3C-SiC (F-43m), +2.25% biaxial strain in the (110) plane, other dimensions held by PBE (remark: without LO-TO splitting) -> highest zone-center phonon frequency 754 cm-1; vs lab value: unstrained SiC (3C (zinc blende), F-43m): highest zone-centre phonon = 797.5 cm⁻¹ (292 K, FTIR reflectance)
AlSc3N4 (#12), -0.8% biaxial strain parallel to (001) by PET-OMat-S (machine-learned potential) -> energy relative to the unstrained cell 1.952 meV/atom, mean in-plane stress, positive in tension -3.623 GPa
TaGaO4 (#141) by PBEsol (remark: doubtful) -> hole mass (harmonic mean over directions) 0.963 m_e
SnCoAu2 (#187) by PBEsol (remark: not the ground state) -> density of states within about 0.2 eV of the Fermi level 1.261 states/eV per atom, mean Fermi velocity 2.262 10⁵ m/s, spin polarisation near the Fermi level -71.96 %, largest spin moment on one atom 1.790 μB
bcc V by SCAN -> volume 13.3 Å³/atom; vs lab value: volume = 13.78 Å³/atom (diffraction)
BaIn4 (I4/mmm) by PBEsol -> formation energy -0.40 eV/atom
Ag2PtH2 (#71), [010] axis strained uniaxially by -0.75% by PET-MAD-S 1.6 (machine-learned potential) -> volume 11.9 Å³/atom
GeSi3O8 (C2), -2.4% uniaxial strain along [100] by PBEsol -> mean electron effective mass 0.60 m_e
VSe2, sheet, +3% uniaxial strain along a shortest lattice vector by PBEsol -> calculated band gap 0.00 eV
TiTe2, nanosheet by MACE-MPA-0 (machine-learned potential) -> mean in-plane Young's modulus of the sheet 45.42 N/m
GaAlAsSb (Pmm2) by PBEsol -> elastic Debye temperature 302.2 K
LaKSTe (#160) by PBE -> bulk modulus 30 GPa
Al2GaInSe6 (#164), -1.5% biaxial strain parallel to (10-10) by PBE+D3(BJ) -> lattice constant c 18.06 Å, density 5.089 g/cm³, mean distance to the nearest neighbour 2.519 Å, shortest distance from Al to its first shell of neighbours 2.378 Å, longest distance from Al to its first shell of neighbours 2.443 Å, strain normal to the (10-10) plane 1.723 %
Ag3La3Si2Ge (#174), +0.5% biaxial strain parallel to (0001) by PET-OMAD-S (machine-learned potential) -> energy relative to the unstrained cell 0.309 meV/atom, mean in-plane stress, positive in tension 0.451 GPa
SnSiO4 (#3) by PBEsol -> volume 14.0 Å³/atom
Ir4CuPd (#123) by MACE-MPA-0 (machine-learned potential) -> formation energy 0.75 eV/atom
Ni2FeMnP2 (#31), [100] axis strained uniaxially by +2% by r2SCAN -> net magnetic moment 0.81 μB/atom
CoMgO2 (#26) by revPBE -> largest spin moment on one atom 2.284 μB
In2O3 (#152), -0.5% biaxial strain parallel to (11-20) by PBEsol (remark: doubtful: the gap is so narrow that the bands may be inverted) -> mean electron effective mass 0.13 m_e; vs lab value: unstrained In2O3 (Ia-3): electron mass = 0.3 m_e (density-of-states)
AlNbTiC (#164), +0.75% biaxial strain parallel to (0001) by PBE -> volume 14.5 Å³/atom
zinc-blende GaP (F-43m) by SevenNet-0 (machine-learned potential) -> Vickers hardness (empirical estimate) 4.149 GPa, longitudinal speed of sound in a polycrystal 5.188 km/s, transverse speed of sound in a polycrystal 2.620 km/s, elastic Debye temperature 317.5 K; vs lab value: Vickers hardness = 960 kgf/mm² (zincblende, single crystal, microhardness, square-based pyramid), longitudinal speed of sound = 6.32 km/s (298 K), transverse speed of sound = 3.75 km/s, Debye temperature = 446 K (300 K)
AlMn7Sc4 (#164), [11-20] axis strained uniaxially by -3% by PBEsol -> volume 13.6 Å³/atom
MoNbTa2P4 (#156) by LDA (VWN) -> density of states within about 0.2 eV of the Fermi level 0.315 states/eV per atom
ZnHgS2 (#156) by GW (G₀W₀@PBE) -> calculated smallest direct gap 1.059 eV